First-principles data

Task: estimate the DFT (LDA) result for Bi2Cd4O in I4/mmm.
Answer: density of states within about 0.2 eV of the Fermi level 0.349 states/eV per atom

Q: What does DFT-r2SCAN give for Ruddlesden-Popper strontium orthostannate in I4/mmm (pressure: 3 GPa)?
A: The mean electron effective mass is 0.37 m_e.

Q: What does PET-OMat-S (machine-learned potential) give for Al4Cu2Fe in R-3m (R-3m-type order, 100% pairs of dissimilar atoms)?
A: The volume is 13.9 Å³/atom.

Q: What does MACE-MPA-0 (machine-learned potential) give for Al6GaNSb6 in Cm?
A: The formation energy is -0.17 eV/atom.

Q: What does DFT-r2SCAN give for Al3Ga2AsSb4 in Cm ([010] axis strained by +2%, remaining dimensions unchanged)?
A: The hole mass (harmonic mean over directions) is 0.172 m_e, the energy relative to the unstrained cell is 3.591 meV/atom and the uniaxial stress, positive in tension is 2.065 GPa.

Task: estimate the DFT-HSE06 result for anticotunnite lithium oxide (pressure: 12 GPa).
Answer: volume 6.7 Å³/atom
In experiments on Li2O (Fm-3m) at ambient pressure, the volume is 8.23 Å³/atom (diffraction).

Task: estimate the DFT-HSE06 result for CdAu2GeTe4 in Amm2.
Answer: theoretical band gap 0.00 eV

Task: estimate the DFT-r2SCAN result for Cu2BaSi in P63/mmc.
Answer: volume 21.2 Å³/atom